DFT results

r²SCAN gives hcp hafnium metal(11$\bar{2}$0) (9.6 Å film) (remark: doubtful) a density of states within about 0.2 eV of the Fermi level of 0.569 states/eV per atom.
DFT-LDA gives B2 FeCo(110) (space group #221) (4.0 Å film) a density of states within about 0.2 eV of the Fermi level of 0.796 states/eV per atom, a spin polarisation near the Fermi level of -59.30 % and a largest spin moment on one atom of 2.910 μB.
GGA-PBEsol gives a (111) slab of Au1 Ga2 (about 14 Å thick, with Sn for the outermost Ga) a density of states within about 0.2 eV of the Fermi level of 0.332 states/eV per atom.
RPBE predicts that Al2 Ca1 Si2(11$\bar{2}$0) (space group #164) (6.2 Å film) has a density of states within about 0.2 eV of the Fermi level of 0.253 states/eV per atom.
DFT-LDA gives rock-salt tantalum(IV) carbide(110) (14.3 Å film) a density of states within about 0.2 eV of the Fermi level of 0.387 states/eV per atom.
GGA-PBE gives ordered W$_{0.5}$Mo$_{0.5}$(010) (space group #65) (9.0 Å film) (remark: doubtful) a density of states within about 0.2 eV of the Fermi level of 0.907 states/eV per atom.
GGA-PBEsol gives Fe3 Ni2 (space group #12) a density of states within about 0.2 eV of the Fermi level of 1.036 states/eV per atom, a spin polarisation near the Fermi level of -65.65 % and a largest spin moment on one atom of 2.641 μB. In the lab, Fe0.6Ni0.4 (alloy, Fm-3m) shows an ordered moment of 2.44 μB (polycrystal, for Fe, 298 K, disordered, neutron scattering).
GGA-PBE gives Au4 Cu1 (space group #12) a density of states within about 0.2 eV of the Fermi level of 0.285 states/eV per atom.
DFT-LDA predicts that Co3 Cu2(001) (space group #71) (6.1 Å film) has a density of states within about 0.2 eV of the Fermi level of 1.423 states/eV per atom, a spin polarisation near the Fermi level of -67.75 % and a largest spin moment on one atom of 1.668 μB.
GGA-PBEsol predicts that the (110) surface of Fe2Co3Ga (space group P4/mmm) (4.0 Å film) (remark: doubtful) has a density of states within about 0.2 eV of the Fermi level of 1.002 states/eV per atom.
DFT-LDA gives Ag1 Au3 In1(11$\bar{2}$0) (space group #156) (9.2 Å film) (remark: doubtful) a density of states within about 0.2 eV of the Fermi level of 0.341 states/eV per atom.
DFT-LDA predicts that a (10$\bar{1}$0) slab of MnSb (manganese monoantimonide) (about 10 Å thick, with As for the outermost Sb) has a density of states within about 0.2 eV of the Fermi level of 0.758 states/eV per atom, a spin polarisation near the Fermi level of -6.79 % and a largest spin moment on one atom of 3.267 μB.
DFT-LDA predicts that Co1 Rh1(10$\bar{1}$0) (space group #166) (3.8 Å film) has a density of states within about 0.2 eV of the Fermi level of 1.687 states/eV per atom, a spin polarisation near the Fermi level of -24.54 % and a largest spin moment on one atom of 1.880 μB.
GGA-PBE predicts that Al2 Au2 Eu1 K1 (space group #8) (remark: doubtful) has a density of states within about 0.2 eV of the Fermi level of 0.706 states/eV per atom and a spin polarisation near the Fermi level of 42.48 %.
GGA-PBEsol gives ε-dititanium nitride(001) (6.0 Å film) a density of states within about 0.2 eV of the Fermi level of 1.067 states/eV per atom.
GGA-PBE predicts that 1T-platinum ditelluride(10$\bar{1}$0) (14.0 Å film) has a density of states within about 0.2 eV of the Fermi level of 0.394 states/eV per atom.
r²SCAN gives L10 NiCu (remark: doubtful) a density of states within about 0.2 eV of the Fermi level of 1.034 states/eV per atom.
GGA-PBEsol predicts that a (001) slab of In (indium metal) (about 12 Å thick, with Mg for the outermost In) (remark: doubtful) has a density of states within about 0.2 eV of the Fermi level of 0.416 states/eV per atom.
r²SCAN+D3(BJ) predicts that the (100) surface plane of IrO$_{2}$ (iridium(IV) oxide) (space group #136) (11.4 Å film) has a density of states within about 0.2 eV of the Fermi level of 0.719 states/eV per atom.
r²SCAN gives Co1 Fe1 Ni1 (space group #107) a density of states within about 0.2 eV of the Fermi level of 0.821 states/eV per atom, a mean Fermi velocity of 3.219 10⁵ m/s, a spin polarisation near the Fermi level of -64.92 % and a largest spin moment on one atom of 2.820 μB.
GGA-PBE predicts that B2 Fe1 Ni1(010) (space group #26) (7.8 Å film) (remark: doubtful) has a density of states within about 0.2 eV of the Fermi level of 0.789 states/eV per atom.
GGA-PBE predicts that Al4 Cu1 Zn1 (space group #97) has a density of states within about 0.2 eV of the Fermi level of 0.282 states/eV per atom.
DFT-LDA predicts that ZrTi2N3 (space group I4/mmm) has a density of states within about 0.2 eV of the Fermi level of 0.389 states/eV per atom.
GGA-PBEsol gives Al3 Cu1(111) (space group #221) (9.0 Å film) a density of states within about 0.2 eV of the Fermi level of 0.376 states/eV per atom.
GGA-PBE gives MnS (manganous sulfide) (space group #225) (remark: not the ground state) a density of states within about 0.2 eV of the Fermi level of 0.618 states/eV per atom, a mean Fermi velocity of 5.797 10⁵ m/s, a spin polarisation near the Fermi level of -20.94 % and a largest spin moment on one atom of 3.756 μB. When it is measured, the ordered moment is 4.54 μB (for Mn, at 4.2 K, by neutron diffraction).
GGA-PBE gives a (010) slab of ZrSi (zirconium monosilicide) (about 10 Å thick, with Pt for the outermost Zr) a density of states within about 0.2 eV of the Fermi level of 0.476 states/eV per atom.
GGA-PBEsol predicts that a (001) slab of Cu (copper) (about 7 Å thick) has a density of states within about 0.2 eV of the Fermi level of 0.361 states/eV per atom.
WC predicts that Al2 Cu1 Mn1 (space group #123) has a density of states within about 0.2 eV of the Fermi level of 0.451 states/eV per atom, a mean Fermi velocity of 4.301 10⁵ m/s, a spin polarisation near the Fermi level of -18.51 % and a largest spin moment on one atom of 1.964 μB.
GGA-PBE predicts that ordered Hf$_{0.5}$Zr$_{0.5}$N(11$\bar{2}$0) (space group #187) (4.8 Å film) has a density of states within about 0.2 eV of the Fermi level of 0.663 states/eV per atom.
GGA-PBE gives Cu2 Pb1 S4 Zn1(100) (space group #82) (8.3 Å film) a density of states within about 0.2 eV of the Fermi level of 0.489 states/eV per atom.
GGA-PBE predicts that a (100) film of LaNi2Si2 (about 8 Å thick (on the ordered crystal's own axes)) (remark: doubtful) has a density of states within about 0.2 eV of the Fermi level of 0.764 states/eV per atom.
r²SCAN+D4 gives the (311) surface plane of Au (gold) (space group #225) (3.7 Å film) a density of states within about 0.2 eV of the Fermi level of 0.355 states/eV per atom.